Simulation summary

crystal & space group & system & theory & remark & result & measured \\
\hline
PtTiSi & P6$_{3}$mc & - & AM05 & - & formation energy from the elements -1.0 eV atom⁻¹ & - \\
In$_{2}$Ba$_{3}$O$_{6}$ & I4/mmm & under biaxial strain of +1% in the (110) plane & DFT-PBEsol & - & strain energy per atom 2.015 meV/atom; mean biaxial stress (tension positive) 1.866 GPa & - \\
FeB-type HfSi & Pnma & - & DFT-HSE06 & - & density of states N(E) averaged over approximately E$_{F}$ ± 0.2 eV 0.166 states/eV per atom & - \\
Ru2PtIn & I4/mmm & - & SCAN & doubtful: it includes the strain energy of another functional's geometry & formation energy from the elements 0.1 eV atom⁻¹ & - \\
PbRhNb & F$\bar{4}$3m & - & DFT-r2SCAN & - & cell volume per atom 20 Å³/atom & - \\
InCuZr & P6$_{3}$mc & - & rev-vdW-DF2 & doubtful: it includes the strain energy of another functional's geometry & formation energy from the elements -0.2 eV atom⁻¹ & - \\
Al$_{4}$CuPtIr$_{2}$ & C222 & - & HSE12s & - & calculated E$_{g}$ 0.0 eV & - \\
zinc-blende HgSe & F-43m & +1% biaxial strain in the (110) plane & PET-OMat-S (machine-learned potential) & - & strain energy per atom 1.338 meV/atom; mean biaxial stress (tension positive) 0.677 GPa & - \\
ZnCN2 & I-42d & -1% uniaxial strain along [110] & DFT-PBEsol & - & calculated E$_{g}$ 3.5 eV & unstrained ZnCN2 (I-42d): band gap = 4.32 eV (indirect gap) \\
Nb$_{2}$TaN$_{3}$ & P31m & - & PET-OMAD-S (machine-learned potential) & - & formation energy from the elements -0.9 eV atom⁻¹ & - \\
B3 AlP & - & under uniaxial strain of +2% in the [110] direction & DD-r2SCANH & - & calculated E$_{g}$ 2.4 eV & unstrained AlP (F-43m): band gap = 2.52 eV (0 K, indirect) \\
ZnLaSi & Imma & - & optB88-vdW & - & density of states N(E) averaged over approximately E$_{F}$ ± 0.2 eV 0.534 states/eV per atom & - \\
CuNiBi2In8 & I4/mmm & - & WC & - & formation energy from the elements 0.1 eV atom⁻¹ & - \\
shandite-type In$_{2}$Ni$_{3}$Se$_{2}$ & - & - & PET-OMAD-S (machine-learned potential) & - & lowest zone-centre optic mode frequency (negative when imaginary) 78.14 cm-1 & - \\
NaHS & I4/m & under biaxial strain of +1.2% in the (001) plane & DFT-HSE06 & - & calculated E$_{g}$ 3.9 eV & - \\
SnTl$_{2}$ZnP$_{4}$ & I$\bar{4}$2m & - & DFT-HSE06 & - & formation energy from the elements 0.0 eV atom⁻¹ & - \\